DFT results

Q: What does PET-OMat-S (machine-learned potential) give for ε-TiO (remark: without LO-TO splitting)?
A: The highest Γ-point phonon frequency is 585 cm^-1.

Q: What does r2SCAN+D3(BJ)-ATM give for Ag₂SiS₃ (Cmc2₁) (remark: without LO-TO splitting)?
A: The highest Γ-point phonon frequency is 576 cm^-1.

Q: What does PET-OMAD-S (machine-learned potential) give for AlN (F-43m) (+3.6% shear strain between [001] and [110]) (remark: without LO-TO splitting)?
A: The highest Γ-point phonon frequency is 656 cm^-1.
Experimentally, AlN (F-43m) has a highest zone-centre phonon of 646 cm⁻¹ (film, infrared spectroscopic ellipsometry).

Task: estimate the PET-OMat-S (machine-learned potential) result for cesium potassium zinc phosphide (CsKZn₂P₂) (P3̄m1) (remark: without LO-TO splitting).
Answer: highest Γ-point phonon frequency 297 cm^-1